First-principles data

With HSE06, we obtain for a (101)-oriented slab of Fe3Pt2Pd (about 10 Å thick ({301} on the underlying tetragonal axes)) a computed energy gap of 0.00 eV.
With r2SCAN+D3(BJ), we obtain for an isolated sheet of Hf2NbTe2 (#139) (1 layer) an average nearest-neighbor distance of 2.942 Å, a vertical distance between the top and bottom atoms of 5.951 Å and a lattice parameter a of 3.640 Å.
Calculations on La4Pt6ZnHgSn8 (#121) with PET-MAD-S 1.6 (machine-learned potential) yield a ΔEf of -0.85 eV atom⁻¹.
With r²SCAN, we obtain for SrCa4O5(010) surface (#12) (3.4 Å film) a γ_surf of 1.25 J/m^2.
Calculations on a Ti-on-vanadium substitution (Ti(V)) in V2NbMoS8 (#44) (1 in 4) with r2SCAN+D3(BJ) yield an electronic density of states near the Fermi level (within about 0.4 eV) of 0.413 states/eV per atom, a spin polarization ratio near the Fermi energy of 29.10 %, a net spin magnetic moment per cell of 3.143 μ_B and a maximum local spin moment of 1.066 μ_B.
Calculations on the (100) surface of Sn5SSe4 (C2/m) (6.0 Å film) with PBEsol yield an electron affinity of 4.28 eV.
Calculations on KCNSe(010) surface (#57) (13.4 Å film) with r²SCAN yield an electron affinity of 1.65 eV.
Calculations on CaAuCuGe2 (#119) with r2SCAN-L yield an electronic density of states near the Fermi level (within about 0.4 eV) of 0.321 states/eV per atom.
With SevenNet-0 (machine-learned potential), we obtain for a Fe-on-Co substitution (Fe(Co)) in Nb2Cr3Co (#166) (1 in 4) a ΔE_sub of -0.05 eV.
Calculations on Zr8ZnCd3O2 (#1) with r²SCAN yield a mean shortest distance from Cd to any other atom of 2.687 Å.
Calculations on a Mn-on-Cu substitution (Mn(Cu)) in CuAl7 (#123) (1 in 8) with r²SCAN (remark: doubtful) yield a net spin magnetic moment per cell of 3.23 μ_B.
With PBEsol, we obtain for the (100) surface of Ca4PbTe5 (I4/mmm) (9.0 Å film) an ionization potential of 4.55 eV.
Calculations on Sr2AuAl (R3m) with r2SCAN+SOC yield an electronic density of states near the Fermi level (within about 0.4 eV) of 0.773 states/eV per atom.
Calculations on Ba5Zn3Cd3 (#187) with HSEsol+SOC (remark: doubtful: it includes the strain energy of another functional's geometry) yield a formation energy referenced to the P-6m2 phases of Ba5Zn6 and Ba5Cd6 of -5.449 meV/atom.
With AM05, we obtain for Mg3La3Cu3As2P4 (#8) a computed energy gap of 0.46 eV.
With LAK, we obtain for a neutral Pt vacancy (V(Pt)) in CoPtNiSi6 (#156) (36-atom cell, from the pure elements) (remark: doubtful: it includes the strain energy of another functional's geometry) a defect formation energy of 3.09 eV.
Calculations on Ga3As2Sb(10-10) surface (#157) (12.3 Å film) with PBEsol yield a γ_surf of 0.51 J/m^2.
In the lab, GdCd3 (P63/mmc) shows a = 6.623, c = 4.933 Å (powder X-ray diffraction). Calculations on GdCd3 (#194) with PBEsol yield a lattice parameter a of 6.563 Å, a c-axis lattice parameter of 4.899 Å, a density ρ of 8.986 g/cm^3, an average nearest-neighbor distance of 3.075 Å and an average distance between Gd and its 12 nearest neighbours of 3.212 Å.
With HSE06, we obtain for the (100) surface of TiWCu (P4/nmm) (4.7 Å film) (remark: doubtful: it includes the strain energy of another functional's geometry) a γ_surf of 2.86 J/m^2.
With PBEsol, we obtain for neutral interstitial H (H(i)) in YPtZnAl2 (#107) (25-atom cell) an electronic density of states near the Fermi level (within about 0.4 eV) of 0.471 states/eV per atom.
Calculations on a Cd-on-Cu substitution (Cd(Cu)) in MgCu2SiS4 (#31) (1 in 8) with r2SCAN+rVV10+SOC yield a ΔE_sub of 1.72 eV.
Calculations on Cd5SeS2Te2 (#8) with SevenNet-l3i5+D3(BJ) (machine-learned potential) yield an incompressibility of 47 GPa.
With HSE06, we obtain for Pt2CuAl (#47) an electronic density of states near the Fermi level (within about 0.4 eV) of 0.175 states/eV per atom.
Calculations on the (010) surface of Ag2HgGeSSe3 (Cm) (16.6 Å film) with HSE06 yield an ionization potential of 6.41 eV.
With PBEsol, we obtain for Cd2Pb3Sn3S8 (#25) a ΔEf of -0.49 eV atom⁻¹.
With r²SCAN, we obtain for a Ga-on-B substitution (Ga(B)) in Pd2B (#58) (1 in 8) an electronic density of states near the Fermi level (within about 0.4 eV) of 0.256 states/eV per atom.
With AM05, we obtain for Pd4CuSn(010) surface (#12) (8.6 Å film) a vacuum work function of 4.29 eV.
With HSE06, we obtain for a neutral Pd vacancy (V(Pd)) (14-fold site) in Y2Pd6B (#123) (36-atom cell, from the pure elements) (remark: doubtful: it includes the strain energy of another functional's geometry) a defect formation energy of 1.31 eV.
Calculations on a Ga-on-Zr substitution (Ga(Zr)) in tetragonal zirconium dioxide (1 in 8) with BLYP yield a net spin magnetic moment per cell of 1 μ_B and a maximum local spin moment of 0.124 μ_B.
Calculations on a (001)-oriented slab of Sc5Si2Te2 (about 11 Å thick (on the ordered crystal's own axes), with Y for the outermost Sc) with HSE06 yield a vacuum work function of 2.56 eV.
Calculations on a Co-on-Cu substitution (Co(Cu)) in Ta4CuGa (#97) (1 in 4) with PET-OMat-S (machine-learned potential) yield a ΔE_sub of -0.61 eV.
Calculations on V3WCr(001) surface (#12) (17.5 Å film) with HSE06 yield a vacuum work function of 3.72 eV.